We ran SCAN on InGaAlN3 (space group Cm) (remark: doubtful: it includes the strain energy of another functional's geometry) and found that its enthalpy of formation is -0.77 eV atom⁻¹.

We ran PET-MAD-S 1.6 (machine-learned potential) on Mg2CdSnS4 (space group R3m) and found that its cell volume per atom is 20.0 A^3/atom.

When KSrCO3F (space group P-6m2) (-3% biaxial strain in the (0001) plane, other dimensions held) is calculated with PBEsol, the strain energy per atom is 14.10 meV atom⁻¹ and the mean biaxial stress (tension positive) is -4.723 GPa.

When HfPdAgAl (space group F-43m) is calculated with PET-OMat-S (machine-learned potential) (remark: without LO-TO splitting), the maximum zone-center phonon frequency (no LO-TO splitting) is 213 cm-1.

We ran r²SCAN on HfNi2Si2 (space group I4/mmm) (+1% uniaxial strain along [001]) and found that its cell volume per atom is 13.4 A^3/atom.

When MgNi2Ga (space group P4/mmm) is calculated with r²SCAN, the bulk elastic modulus is 135 GPa.

When Y6BiO12 (space group R-3) (-1.6% uniaxial strain along [0001]) is calculated with r²SCAN (remark: without LO-TO splitting), the maximum zone-center phonon frequency (no LO-TO splitting) is 642 cm-1.

When ZrAu (space group P4/nmm) is calculated with r²SCAN, the bulk elastic modulus is 137 GPa.

We ran HISS on RaS2 (space group C2/c) (-1.6% biaxial strain in the (001) plane) and found that its theoretical minimum direct energy gap is 3.353 eV, its strain energy per atom is 2.762 meV atom⁻¹ and its mean biaxial stress (tension positive) is -0.875 GPa.

When VCr3B2 (space group Fmm2) (+1.6% uniaxial strain along [001]) is calculated with HISS, the cell volume per atom is 9.3 A^3/atom.

We ran PBEsol on MgNaAgSnS4 (space group I-4) (remark: without LO-TO splitting) and found that its maximum zone-center phonon frequency (no LO-TO splitting) is 344 cm-1.

When ceria (cerium(IV) oxide) (space group Fm-3m) (+3% shear strain between [001] and [110]) is calculated with r²SCAN+D3(BJ), the low-frequency dielectric constant is 27.6. As measured, unstrained CeO2 (Fm-3m) has a static permittivity of 26 (bulk).

When MgTa2O6 (space group P42/mnm) (-1.6% uniaxial strain along [110]) is calculated with PBEsol, the theoretical band-gap energy is 2.97 eV. In experiments on unstrained MgTa2O6 (P42/mnm), the band gap is 4.28 eV (absorption edge in optical transmission).

We ran HSE06 on KNa2P (space group Pmmn) (remark: without LO-TO splitting) and found that its maximum zone-center phonon frequency (no LO-TO splitting) is 234 cm-1.

We ran r²SCAN on CuPt-ordered In2AsSb (space group R3m) and found that its cell volume per atom is 31.8 A^3/atom.

When HfZrTiTe6 (space group P312) is calculated with optB88-vdW, the lowest ω_opt(Γ) (< 0 if imaginary) is 64.86 cm-1.

When silver zinc tin sulfide (space group I-42m) (+1% biaxial strain in the (110) plane) is calculated with HSE06, the lowest ω_opt(Γ) (< 0 if imaginary) is 49.56 cm-1.

We ran r²SCAN+rVV10 on Sr3Co2O6 (space group I4/mmm) and found that its net magnetization is 0.58 μB/atom. In the lab, Sr3Co2O6 (R-3c) shows a saturation moment per atom of 0.4091 μB (powder, in a saturating field, SQUID magnetometry).

When Li4Ba2Ca2SbAs3 (space group Cm) is calculated with MACE-MPA-0 (machine-learned potential), the arithmetic mean of the Voigt and Reuss shear moduli is 24.98 GPa, the VRH-averaged elastic modulus E is 61.58 GPa, the maximum zone-centre vibrational frequency of the computational cell is 388.9 cm-1, the ΔH_mix relative to Li2BaCaAs2 (P-3m1) and Li2BaCaSb2 (P-3m1) is 10.99 meV atom⁻¹, the Poisson's ratio (Voigt–Reuss–Hill average) is 0.233 and the aggregate compressional wave velocity V_P is 4.193 km/s.

We ran r²SCAN on In4Al2P3Sb3 (space group P3m1) (-0.8% uniaxial strain along [11-20]) and found that its strain energy per atom is 0.324 meV atom⁻¹ and its applied uniaxial stress (σ > 0 for tension) is -0.560 GPa.

When Cd2PtO4 (space group Pbam) is calculated with MACE-MPA-0 (machine-learned potential), the enthalpy of formation is -0.99 eV atom⁻¹.

When vacancy-ordered double perovskite cesium hexachlorostannate(IV) (space group Fm-3m) is calculated with r²SCAN, the enthalpy of formation is -1.78 eV atom⁻¹.

We ran MACE-MPA-0 (machine-learned potential) on Cd2YAsO6 (space group R3) and found that its cell volume per atom is 12.7 A^3/atom.

When delafossite LaCuO2 (space group R-3m) (-1.2% biaxial strain in the (0001) plane) is calculated with r²SCAN, the lowest ω_opt(Γ) (< 0 if imaginary) is 116.0 cm-1.

When CuSiPS (space group R3m) is calculated with AM05 (remark: doubtful: it includes the strain energy of another functional's geometry), the enthalpy of formation is -0.31 eV atom⁻¹.

When tetragonal calcium tungsten oxide (at 6 GPa) is calculated with r²SCANh, the theoretical minimum direct energy gap is 5.377 eV.

We ran LDA on BaMn2Sb2 (space group I4/mmm) (+2% uniaxial strain along [100]) (remark: not the ground state) and found that its density of electronic states g(E) within roughly 0.2 eV on either side of the Fermi level is 1.054 states/eV per atom, its DOS spin polarization near E_F is -33.38 % and its maximum local spin moment is 3.161 Bohr magnetons. Experimentally, unstrained BaMn2Sb2 (tetragonal ThCr2Si2-type, I4/mmm) has an ordered moment of 3.83 μB (single crystal, for Mn, 6 K, single-crystal neutron diffraction).

When NbWSe3Te (space group P3m1) is calculated with PBEsol+DMFT, the largest persistent d-electron local moment in the paramagnet is 0.284 Bohr magnetons, the largest instantaneous d-electron local moment is 1.735 Bohr magnetons and the quasiparticle mass renormalisation is 1.150.

We ran LDA on ZrNi2In (space group P63/mmc) and found that its cell volume per atom is 15.2 A^3/atom.

We ran LDA on CsAuO2 (space group C2/m) and found that its theoretical minimum direct energy gap is 1.288 eV.

We ran r²SCAN on CsNaS (space group P63/mmc) and found that its m_e* is 0.33 m_e.

We ran PBEsol on cesium hexabromotungstate(IV) (space group Fm-3m) (remark: doubtful: a missing or small moment may come from starting with too little spin, or none) and found that its theoretical band-gap energy is 0.00 eV.